Formula & Space group & System & Method & Remark & Result & experiment \\
\hline
InGaN$_2$ & P3m1, #156 & - & SevenNet-0 (machine-learned potential) & - & average volume per atom 14 Å3/atom & - \\
TaGeSi & I4mm & - & DFT-r2SCAN & - & formation energy -0.2 eV atom⁻¹ & - \\
Zn$_2$SSe & P3m1, #156 & - & Stillinger-Weber (force field) & - & average volume per atom 21 Å3/atom & - \\
ZrSi2O6 & C2 & -1% uniaxial strain along [100] & RPBE & doubtful & electron effective mass 3.73 m_0 & - \\
MgO (magnesium oxide) & Fm$\bar{3}$m, #225 & under uniaxial strain of -2.4% in the [111] direction & GW (G0W0 from PBE) & - & calculated minimum vertical band gap 7.676 eV & unstrained MgO (Fm-3m): band gap = 7.77 eV (reflectance) \\
gamma titanium aluminide & - & +1.2% isotropic strain within the (100) plane & DFT-PBEsol & without LO-TO splitting & maximum zone-center phonon frequency (no LO-TO splitting) 297 cm⁻¹ & - \\
Rb$_2$AgBiCl$_6$ (rubidium silver bismuth chloride) & P4/mmm, #123 & external pressure of 4 GPa & DFT-PBE & - & (V − V$_0$)/V$_0$ -13.72 % & - \\
Ti3SiO8 & Cmmm & - & DFT-PBEsol & - & formation energy -3.0 eV atom⁻¹ & - \\
Ga$_2$In$_3$P$_5$ & Imm2, #44 & - & HSE06@PBE & - & calculated minimum vertical band gap 1.716 eV & - \\
Zr$_4$Nb$_2$CN$_5$ & P$\bar{3}$m1, #164 & - & DFT-r2SCAN & doubtful & formation energy -1.6 eV atom⁻¹ & - \\
Na$_6$Cr$_6$NiO$_{14}$ & R$\bar{3}$, #148 & - & DFT-r2SCAN & - & net magnetic moment μ 0.7 μB/atom & - \\
Cd$_6$TeS$_3$Se$_2$ & Cm, #8 & +1% isotropic strain within the (001) plane & r2SCAN+D4 & - & electron effective mass 0.12 m_0 & - \\
HfZr$_3$V$_2$ & Fd$\bar{3}$m, #227 & - & DFT-PBE & - & net magnetic moment μ 0.0 μB/atom & - \\
NaLiTaNbO$_6$ & R3, #146 & - & DFT-PBE & - & directional harmonic mean hole mass ⟨1/m$_h$*⟩⁻¹ 2.411 m_0 & - \\
NbP (niobium phosphide) & Pnma, #62 & +2.4% isotropic strain within the (100) plane & DFT-PBEsol & - & density of states within about 0.2 eV of the Fermi energy 0.405 states/eV per atom; strain energy 15.73 meV per atom; average of the two in-plane principal stresses (tension taken as positive) 6.840 GPa & - \\
AuMg & P6$_3$/mmc, #194 & - & DFT-r2SCAN & - & density of states within about 0.2 eV of the Fermi energy 0.284 states/eV per atom; mean magnitude of the group velocity on the Fermi surface 10.39 10⁵ m/s & - \\
Ta$_2$O$_5$ (tantalum pentoxide) & C2/m, #12 & - & DFT-PBEsol & doubtful: it relaxed to a cell whose proportions differ from the given one's by over 8%; without LO-TO splitting & maximum zone-center phonon frequency (no LO-TO splitting) 999 cm⁻¹ & - \\
Hf$_2$AuAl$_3$ & R$\bar{3}$m, #166 & (11$\bar{2}$0) biaxial strain, ε$_∥$ = +2.4%, ε$_⊥$ = 0 & vdW-DF-cx & - & density of states within about 0.2 eV of the Fermi energy 0.722 states/eV per atom; strain energy 19.81 meV per atom; average of the two in-plane principal stresses (tension taken as positive) 7.178 GPa & - \\
Ge2SbS2I3 & Cmcm & - & DFT (LDA) & doubtful: it includes the strain energy of another functional's geometry & formation energy -0.5 eV atom⁻¹ & - \\
CoPdSi$_2$ & P4mm, #99 & - & DFT-PBEsol & doubtful & density of states within about 0.2 eV of the Fermi energy 0.461 states/eV per atom & - \\
CsSnClI2 & Pmmm & - & LAK & - & calculated minimum vertical band gap 2.188 eV & - \\
Mn3SnC & Pm-3m & - & RPBE & - & net magnetic moment μ 0.6 μB/atom & saturation moment per atom = 0.42 μB (perovskite, ferromagnetic, per Mn atom) \\
ZnCdO$_2$ & P4/mmm, #123 & - & DFT (LDA) & doubtful & density of states within about 0.2 eV of the Fermi energy 0.049 states/eV per atom & - \\
BiSbTe$_3$ & - & 2D form & PBEsol+D3(BJ) & - & ionization potential 5.0 eV & - \\